Relaxed structures from a DFT study of Te on P's site in BP (F-43m)

They can include metastable forms and reference structures, such as a clean host or a free molecule. Learned potentials proposed many of the starting structures, and made any amorphous part.

A periodic cell (B27P26Te, charge +1), relaxed in r2SCAN:
54
Lattice="-6.8043 0 6.8043 0 6.8043 6.8043 -6.8043 6.8043 0" pbc="T T T"
B -2.27 2.268 0.005
B -4.535 4.531 0.005
B -2.266 0.008 2.266
B -4.533 2.269 2.271
B -6.796 4.534 2.266
B -2.266 4.538 2.282
B -0.122 2.397 2.388
B -4.409 6.678 2.388
P -3.402 3.4 3.398
P -5.667 5.642 3.425
P -7.965 7.943 3.426
B -4.535 0.004 4.531
B -6.8 2.267 4.531
B -9.069 4.538 4.535
B -4.527 4.536 4.544
B -6.797 6.811 4.541
B -2.263 6.8 4.544
B -9.072 9.08 4.545
B -4.538 9.069 4.541
B -6.807 11.344 4.544
P -5.675 3.428 5.64
P -10.181 7.934 5.64
P -7.936 5.672 5.66
P -3.401 5.673 5.671
P -5.667 7.94 5.67
P -7.934 10.206 5.671
B -4.43 2.376 6.692
B -0.1 6.699 6.692
B -6.8 4.544 6.81
B -9.065 6.808 6.81
B -4.534 6.807 6.809
B -6.801 9.073 6.809
B -9.07 11.342 6.806
P -7.964 3.433 7.927
P -10.175 5.642 7.927
P -5.669 5.677 7.933
P -7.932 7.939 7.933
P -3.403 7.941 7.932
P -10.181 10.233 7.931
P -5.666 10.203 7.932
P -7.958 12.451 7.931
Te -12.472 7.94 7.951
B -4.539 4.542 9.071
B -6.802 6.806 9.075
B -9.068 9.068 9.07
P -7.932 5.675 10.202
P -10.175 7.937 10.23
P -5.667 7.94 10.196
P -12.472 10.238 10.23
P -7.938 10.208 10.197
P -10.201 12.476 10.197
P -7.958 7.946 12.444
P -12.463 12.452 12.444
P -10.203 10.208 12.464

A periodic cell (B64P63Te, charge +1), relaxed in r2SCAN:
128
Lattice="-9.0723 0 9.0723 0 9.0723 9.0723 -9.0723 9.0723 0" pbc="T T T"
B -4.537 4.535 0.002
B -4.539 2.27 2.269
B -6.803 4.534 2.269
B -2.285 4.554 2.274
B -4.52 6.788 2.273
B -0.123 2.39 2.39
B -6.684 8.951 2.387
P -3.408 3.404 3.403
P -5.669 5.664 3.403
P -7.938 7.903 3.436
P -10.242 10.206 3.437
B -4.537 0.002 4.536
B -6.803 2.27 4.533
B -9.07 4.535 4.536
B -4.536 4.538 4.537
B -11.34 6.805 4.535
B -2.269 6.804 4.537
B -9.069 9.075 4.543
B -6.807 11.338 4.542
B -2.285 2.274 4.553
B -0.006 4.554 4.553
B -6.799 6.788 4.553
B -4.52 9.068 4.552
P -5.669 3.404 5.664
P -7.939 5.671 5.67
P -3.402 5.67 5.67
P -10.208 7.936 5.672
P -5.669 7.937 5.676
P -12.474 10.206 5.67
P -7.938 10.206 5.678
P -10.208 12.476 5.676
B -4.519 2.274 6.787
B -11.34 4.536 6.804
B -2.269 4.537 6.804
B -6.799 4.554 6.787
B -13.609 6.805 6.804
B -9.071 6.805 6.805
B -4.536 6.805 6.803
B -0.006 6.788 6.787
B -11.34 9.075 6.805
B -6.803 9.072 6.807
B -2.285 9.068 6.787
B -9.074 11.342 6.807
B -4.537 11.339 6.805
B -6.806 13.608 6.805
P -7.936 3.436 7.903
P -10.207 5.671 7.937
P -5.668 5.676 7.936
P -12.472 7.936 7.937
P -7.939 7.939 7.939
P -3.408 7.937 7.936
P -14.707 10.206 7.903
P -10.205 10.206 7.939
P -5.672 10.207 7.939
P -12.469 12.476 7.936
P -7.938 12.473 7.939
P -10.208 14.737 7.937
B -6.683 2.389 8.95
B -0.119 8.952 8.952
B -9.069 4.543 9.075
B -4.52 4.554 9.066
B -11.339 6.805 9.074
B -6.803 6.808 9.071
B -2.285 6.788 9.067
B -13.601 9.076 9.075
B -9.072 9.074 9.073
B -4.54 9.071 9.071
B -11.337 11.342 9.071
B -6.805 11.34 9.073
B -2.275 11.337 9.076
B -9.074 13.606 9.071
B -6.808 15.869 9.075
P -10.242 3.437 10.207
P -12.475 5.67 10.205
P -7.938 5.678 10.206
P -14.708 7.903 10.206
P -10.205 7.939 10.206
P -5.671 7.939 10.207
Te -17.011 10.207 10.208
P -12.466 10.206 10.206
P -7.938 10.206 10.206
P -3.411 10.206 10.206
P -14.708 12.508 10.204
P -10.205 12.473 10.207
P -5.671 12.473 10.206
P -12.474 14.742 10.206
P -7.939 14.734 10.206
P -10.241 16.976 10.205
B -6.807 4.542 11.337
B -9.073 6.808 11.341
B -4.537 6.805 11.338
B -11.337 9.072 11.341
B -6.805 9.073 11.34
B -2.275 9.075 11.337
B -13.602 11.338 11.337
B -9.072 11.34 11.34
B -11.34 13.608 11.338
B -9.07 15.87 11.337
P -10.208 5.676 12.476
P -12.469 7.937 12.476
P -7.938 7.939 12.473
P -14.708 10.205 12.508
P -10.205 10.207 12.473
P -5.671 10.205 12.473
P -17.012 12.509 12.509
P -12.472 12.475 12.475
P -7.938 12.473 12.473
P -14.742 14.744 12.475
P -10.207 14.739 12.476
P -12.477 17.009 12.475
B -6.806 6.805 13.607
B -9.074 9.071 13.605
B -11.34 11.339 13.608
B -13.609 13.608 13.608
P -10.208 7.937 14.736
P -12.475 10.207 14.742
P -7.938 10.206 14.734
P -14.741 12.475 14.744
P -10.207 12.475 14.74
P -17.01 14.742 14.742
P -12.474 14.742 14.742
P -14.741 17.009 14.739
B -6.807 9.076 15.87
B -9.069 11.337 15.87
P -10.241 10.204 16.976
P -12.476 12.475 17.009
P -14.741 14.739 17.009
P -17.011 16.975 16.975

A periodic cell (B27P26Te, charge +1), relaxed in HSE06 with forces of up to 0.12 eV/Å left:
54
Lattice="-6.8043 0 6.8043 0 6.8043 6.8043 -6.8043 6.8043 0" pbc="T T T"
B -2.27 2.268 0.005
B -4.535 4.531 0.005
B -2.266 0.008 2.266
B -4.533 2.269 2.271
B -6.796 4.534 2.266
B -2.266 4.538 2.282
B -0.122 2.397 2.388
B -4.409 6.678 2.388
P -3.402 3.4 3.398
P -5.667 5.642 3.425
P -7.965 7.943 3.426
B -4.535 0.004 4.531
B -6.8 2.267 4.531
B -9.069 4.538 4.535
B -4.527 4.536 4.544
B -6.797 6.811 4.541
B -2.263 6.8 4.544
B -9.072 9.08 4.545
B -4.538 9.069 4.541
B -6.807 11.344 4.544
P -5.675 3.428 5.64
P -10.181 7.934 5.64
P -7.936 5.672 5.66
P -3.401 5.673 5.671
P -5.667 7.94 5.67
P -7.934 10.206 5.671
B -4.43 2.376 6.692
B -0.1 6.699 6.692
B -6.8 4.544 6.81
B -9.065 6.808 6.81
B -4.534 6.807 6.809
B -6.801 9.073 6.809
B -9.07 11.342 6.806
P -7.964 3.433 7.927
P -10.175 5.642 7.927
P -5.669 5.677 7.933
P -7.932 7.939 7.933
P -3.403 7.941 7.932
P -10.181 10.233 7.931
P -5.666 10.203 7.932
P -7.958 12.451 7.931
Te -12.472 7.94 7.951
B -4.539 4.542 9.071
B -6.802 6.806 9.075
B -9.068 9.068 9.07
P -7.932 5.675 10.202
P -10.175 7.937 10.23
P -5.667 7.94 10.196
P -12.472 10.238 10.23
P -7.938 10.208 10.197
P -10.201 12.476 10.197
P -7.958 7.946 12.444
P -12.463 12.452 12.444
P -10.203 10.208 12.464

A periodic cell (B27P26Te, net moment 1 μB), relaxed in HSE06:
54
Lattice="-6.8043 0 6.8043 0 6.8043 6.8043 -6.8043 6.8043 0" pbc="T T T"
B -4.535 2.267 2.269
B -2.266 4.536 2.273
B -0.113 2.383 2.376
B -4.422 6.689 2.376
P -3.405 3.399 3.389
P -5.667 5.643 3.413
P -7.962 7.942 3.413
B -4.537 0.004 4.537
B -6.8 2.263 4.538
B -2.267 2.272 4.538
B -4.529 4.537 4.538
B -0.003 4.535 4.537
B -6.799 6.808 4.536
B -2.267 6.8 4.537
B -4.538 9.069 4.536
P -5.671 3.425 5.634
P -10.184 7.939 5.635
P -7.935 5.672 5.655
P -3.401 5.671 5.661
P -5.669 7.938 5.663
P -7.936 10.206 5.661
B -4.421 2.386 6.694
B -0.112 6.686 6.695
B -6.8 4.54 6.806
B -9.068 6.808 6.806
B -4.534 6.804 6.804
B -6.804 9.072 6.805
B -2.269 9.068 6.806
B -9.072 11.339 6.805
B -4.537 11.337 6.806
P -7.96 3.426 7.922
P -10.182 5.646 7.922
P -5.668 5.675 7.927
Te -12.473 7.94 7.922
P -7.933 7.939 7.927
P -3.405 7.937 7.927
P -10.183 10.23 7.925
P -5.67 10.202 7.927
P -7.961 12.449 7.924
B -4.538 4.54 9.069
B -6.803 6.805 9.073
B -2.269 6.807 9.069
B -9.068 9.069 9.069
B -6.801 11.336 9.069
P -7.933 5.674 10.194
P -10.181 7.934 10.217
P -5.669 7.938 10.195
P -12.475 10.232 10.217
P -7.935 10.205 10.193
P -10.207 12.476 10.193
B -9.071 11.34 11.336
P -7.958 7.937 12.439
P -12.472 12.451 12.439
P -10.207 10.204 12.459

A periodic cell (B27P26Te, charge +1), relaxed in DD-RSH-CAM:
54
Lattice="-6.8043 0 6.8043 0 6.8043 6.8043 -6.8043 6.8043 0" pbc="T T T"
B -2.27 2.268 0.005
B -4.535 4.531 0.005
B -2.266 0.008 2.266
B -4.533 2.269 2.271
B -6.796 4.534 2.266
B -2.266 4.538 2.282
B -0.122 2.397 2.388
B -4.409 6.678 2.388
P -3.402 3.4 3.398
P -5.667 5.642 3.425
P -7.965 7.943 3.426
B -4.535 0.004 4.531
B -6.8 2.267 4.531
B -9.069 4.538 4.535
B -4.527 4.536 4.544
B -6.797 6.811 4.541
B -2.263 6.8 4.544
B -9.072 9.08 4.545
B -4.538 9.069 4.541
B -6.807 11.344 4.544
P -5.675 3.428 5.64
P -10.181 7.934 5.64
P -7.936 5.672 5.66
P -3.401 5.673 5.671
P -5.667 7.94 5.67
P -7.934 10.206 5.671
B -4.43 2.376 6.692
B -0.1 6.699 6.692
B -6.8 4.544 6.81
B -9.065 6.808 6.81
B -4.534 6.807 6.809
B -6.801 9.073 6.809
B -9.07 11.342 6.806
P -7.964 3.433 7.927
P -10.175 5.642 7.927
P -5.669 5.677 7.933
P -7.932 7.939 7.933
P -3.403 7.941 7.932
P -10.181 10.233 7.931
P -5.666 10.203 7.932
P -7.958 12.451 7.931
Te -12.472 7.94 7.951
B -4.539 4.542 9.071
B -6.802 6.806 9.075
B -9.068 9.068 9.07
P -7.932 5.675 10.202
P -10.175 7.937 10.23
P -5.667 7.94 10.196
P -12.472 10.238 10.23
P -7.938 10.208 10.197
P -10.201 12.476 10.197
P -7.958 7.946 12.444
P -12.463 12.452 12.444
P -10.203 10.208 12.464

A periodic cell (B27P26Te, net moment 1 μB), relaxed in DD-RSH-CAM:
54
Lattice="-6.8043 0 6.8043 0 6.8043 6.8043 -6.8043 6.8043 0" pbc="T T T"
B -4.534 2.268 2.269
B -2.267 4.536 2.274
B -0.12 2.392 2.384
B -4.412 6.68 2.384
P -3.405 3.398 3.389
P -5.669 5.641 3.415
P -7.964 7.94 3.415
B -4.538 0.005 4.535
B -2.267 2.274 4.538
B -4.529 4.536 4.539
B -0.005 4.537 4.539
B -6.8 6.808 4.537
B -2.266 6.798 4.539
B -4.539 9.068 4.537
P -5.674 3.426 5.633
P -10.183 7.935 5.633
P -7.937 5.672 5.652
P -3.403 5.67 5.661
P -5.669 7.938 5.662
P -7.936 10.206 5.661
B -4.417 2.389 6.69
B -0.116 6.683 6.689
B -6.801 4.542 6.807
B -2.266 4.537 6.804
B -9.067 6.807 6.807
B -4.534 6.805 6.805
B -6.804 9.072 6.804
B -2.271 9.069 6.806
B -4.536 11.334 6.806
P -7.962 3.428 7.918
P -10.181 5.643 7.918
P -5.668 5.676 7.927
Te -12.473 7.937 7.932
P -7.932 7.94 7.927
P -3.406 7.937 7.926
P -10.18 10.234 7.926
P -5.67 10.2 7.926
P -7.96 12.448 7.927
B -4.537 4.541 9.069
B -6.803 6.804 9.073
B -2.269 6.808 9.068
B -9.069 9.068 9.068
B -6.8 11.335 9.069
P -7.934 5.673 10.192
P -10.178 7.936 10.219
P -5.669 7.938 10.191
P -12.473 10.236 10.22
P -7.936 10.205 10.191
P -10.206 12.476 10.192
B -6.8 9.068 11.339
B -9.071 11.34 11.335
P -7.96 7.941 12.437
P -12.467 12.45 12.437
P -10.205 10.204 12.456
